DFT results

LaAlB₂O₆ [R-3]; DFT-r2SCAN; calculated band gap 5.24 eV
TiLi₂N₂ [P-3m1]; DFT-r2SCAN; density 3.41 g/cm³; energy above competing phases 22 meV/atom; cohesive energy 4.71 eV/atom
ZrGd₃O₅N [Cmc2₁], (221) slab; DFT-r2SCAN (remark: may be polar); surface energy 1.25 J/m²
CoYC [P4₂/mmc], (101) slab, slab: large; DFT-r2SCAN; adsorption energy of H by r2SCAN -0.69 eV
CuLaO₃ [R-3c]; DFT-HSE06; calculated least direct gap 2.34 eV; density 7.27 g/cm³; energy above competing phases 72 meV/atom
Ti₄Li₇O₁₂ [P2/m]; r²SCAN+U; density 3.36 g/cm³; energy above competing phases 74 meV/atom; states at Fermi level 0.37 per eV per atom
MgAuGa [Pnma]; DFT-r2SCAN; volume 18.0 Å³ per atom; vs experiment: MgAuGa (P-62m): volume = 17.62 Å³/atom (296 K, diffraction)
ordered NbHg₀.₅Zn₂.₅ [P4/mmm], (112) slab; RPBE; adsorption energy of C by RPBE 1.81 eV